TaNbNi2Pt2 (space group Pmm2) / r2SCAN / theoretical band gap: 0.00 eV
ordered In0.75Ga0.25As (space group P3m1) / HISS+SOC / theoretical band gap: 0.47 eV [experiment: In0.75Ga0.25As (alloy, F-43m): band gap = 0.57 eV (13 K, photoluminescence)]
C15 Cr2Nb (space group Fd-3m), cadmium atom occupying a chromium lattice site (CdCr), 1 in 16 / HISS / density of states within about 0.4 eV of the Fermi energy: 0.481 states/eV per atom
Al3Cr(0001) slab (space group P6_3/mmc), 6.8 Å film / HSE06 / theoretical band gap: 0.00 eV
ilmenite-type ZnGeO3 (space group R-3), Cd substituting for Zn, 1 in 8 / HSE06 / theoretical maximum gap around the Fermi energy: 4.183 eV / theoretical E_gap (HOMO-LUMO): 4.183 eV
Sc3GeS2 (space group Immm), (001) surface, 16.7 Å film / r2SCAN+SOC / density of states within about 0.2 eV of the Fermi energy: 0.352 states/eV per atom
Ni8Co3Fe(10-10) slab (space group P-31m), 11.0 Å film / HSEsol / theoretical band gap: 0.00 eV
Os2U (space group P6_3/mmc) / PET-MAD-S 1.6 (machine-learned potential) / mean atomic volume: 17.2 Å3/atom [experiment: Os2U (Fd-3m): volume = 17.68 Å³/atom (diffraction)]
BiFeBa2O6(110) slab (space group Fm-3m), 11.7 Å film / HSE06 (remark: not the ground state) / magnetic moment per atom: 0.30 μB/atom
Pt2IrMo3(100) slab (space group P2/m), 14.6 Å film / PBEsol / WF: 5.17 eV
half-Heusler PdZrGe(110) slab, 8.6 Å film / mTASK / conduction band minimum below the vacuum level: 3.00 eV
ordered Ga0.4Al0.5In0.1P0.4Sb0.6 (space group Cm) / HSE06 (remark: doubtful: it includes the strain energy of another functional's geometry) / mixing energy relative to Ga2Al3P2Sb3 and Ga2In3P2Sb3 in the R3m structure: 8.640 meV atom⁻¹